Calculated properties

| Formula | Symmetry | System | Functional | Result | expt. |
|---|---|---|---|---|---|
| KLa3Lu2Ti2O12 | Pn-3 | - | PBE0 | formation energy -3.4 eV per atom | - |
| trigonal ScAlCO | P3̄m1 | - | TASK | calculated excess of the least direct gap over the band gap in TASK 0.61 eV | - |
| monoclinic ordered W₀.₅Mo₀.₅O₃ | Pc | - | r2SCAN+U | formation energy -2.0 eV per atom | - |
| monoclinic CuBeF₄ | C2/c | temperature: 300 | Boltzmann equation in the hybrid HSE06 | mean width of the phonons, as a share of their frequency, in HSE06 at 300 K 3.5 %; share of the lattice thermal conductivity that is tunnelling between modes at 300 K by the Boltzmann equation in HSE06 12.75 % | - |
| Au2In3 | P63/mmc | - | r²SCAN | net magnetic moment 0.0 μB per atom | - |
| monoclinic BaCaTaN₃ | Cc | carriers: electrons, per-atom: 0.05 | r²SCAN | superconducting temperature with 0.05 electrons per atom in r2SCAN 10.2 K; superconducting temperature by anisotropic theory with 0.05 electrons per atom in r2SCAN 10.8 K; electron-phonon coupling λ with 0.05 electrons per atom in r2SCAN 0.87; logarithmic mean energy of the phonons that couple with 0.05 electrons per atom in r2SCAN 17.2 meV | - |
| trigonal CdAlAsTe | P3m1 | - | HSE06 | calculated band gap 1.1 eV | - |
| MgSn2Te3 | P-3m1 | - | r2SCAN+rVV10 | bulk modulus 48 GPa | - |
| RaInO3 | Pm-3m | - | r²SCAN | mean linear thermal expansion at 300 K in the full quasi-harmonic approximation by r2SCAN 14.7 10⁻⁶/K; share of the positive part of the expansion at 300 K that modes with a negative Grüneisen parameter cancel, by r2SCAN 0.00 %; product of Young's modulus and the square of r2SCAN's mean linear expansion at 300 K 19.5 J/(m³ K²) | - |
| (001)-oriented orthorhombic Th₂P₃S surface | Pmma | - | r2SCAN+rVV10 | surface energy 0.8 J/m² | - |
| monoclinic BaZn₄Sc₂O₈ | P2/m | - | r²SCAN | volume 14 Å³ per atom | - |
| (331)-oriented cubic TiB₁₂ surface | Fm3̄m | - | r²SCAN | surface energy 2.5 J/m² | - |
| KNa3InGa3BiSb15 | Pm | - | r2SCAN+rVV10 | lattice thermal conductivity in its best direction at 300 K by the Boltzmann equation in r2SCAN 1.28 W/(m K) | - |
| orthorhombic MoAl₃ | Immm | - | r²SCAN | volume 15 Å³ per atom | MoAl3 (Cm): volume 15.11 Å³/atom (diffraction) |
| AgInMo2O8 | P2/c | - | HSE06 | formation energy -1.6 eV per atom | - |
| Rb2BaCu | P-3m1 | - | LDA | volume 51 Å³ per atom | - |
| tetragonal TiW₃Si₈ | P4/mmm | - | a learned potential, on a structure that the potential relaxed and DFT didn't | volume by a learned potential, on a structure that it relaxed and DFT didn't 13.50 Å³ per atom; formation energy by a learned potential, on a structure that it relaxed and DFT didn't -0.311 eV per atom; energy above rivals by a learned potential, on a structure that it relaxed and DFT didn't 39 meV per atom | - |
| Hf3ON | Fddd | - | PBEsol | shear modulus 73 GPa; Young's modulus 197 GPa | - |
| (100)-oriented cubic YB₆ surface | Pm3̄m | - | r²SCAN | work function 4.5 eV | YB6 (Pm-3m): work function 2.22 eV (Richardson work function, thermionic emission) |
| tetragonal PdO | P4₂/mmc | - | HSE06 | calculated band gap 1.0 eV | optical gap 0.6 eV (298 K, diffuse reflectance) |
| orthorhombic CuPtO₂ | Pmna | temperature: 300 | r2SCAN+U | share of the heat-carrying phonons' scattering that is by four-phonon collisions at 300 K by the Boltzmann equation in r2SCAN+U 13.7 %; free path beyond which half of the heat is carried at 300 K by the Boltzmann equation in r2SCAN+U 200.6 nm; rise in the lattice thermal conductivity in r2SCAN+U at 300 K with one isotope of each element 2.2 % | - |
| orthorhombic Ca₃BC₁₇ | Amm2 | - | r²SCAN | shear modulus 89 GPa; Young's modulus 227 GPa | - |
| LaY3Rh3PtSbTe3 | R3m | - | r2SCAN+rVV10 | net magnetic moment 0.0 μB per atom | - |
| monoclinic TiFe₂BeSi₂ | C2/m | - | r²SCAN | formation energy -0.2 eV per atom | - |
| tetragonal ordered K₀.₅Na₄.₅C₂N₇ | P4/mmm | - | r²SCAN | density 2.01 g/cm³; cohesive energy 4.26 eV/atom | - |
| orthorhombic ZnBe₂Te₃ | Imm2 | temperature: 300 | r2SCAN+rVV10 | lattice thermal conductivity along c at 300 K by the Boltzmann equation in r2SCAN 20.35 W/(m K) | - |
| orthorhombic FeGeS | Pmn2₁ | - | r²SCAN | volume 14 Å³ per atom | - |
| monoclinic Al₄Rh₂O₉ | C2/m | - | HSE06 | net magnetic moment 0.0 μB per atom | - |
| trigonal Co₄Cr₂O₉ | P3̄c1 | - | HSE06 | calculated band gap 3.4 eV | - |
| hexagonal Zr₅Ge₃ | P6₃/mcm | - | Meep, on r2SCAN | wire-grid extinction ratio at 365 nm 26.2 dB; wire-grid transmittance at 365 nm 65 % | - |
| Yb2HfO4 | Pbam | - | r²SCAN | formation energy -3.5 eV per atom | - |
| Si3O6Se | Cm | - | r2SCAN+rVV10 | formation energy -2.7 eV per atom | - |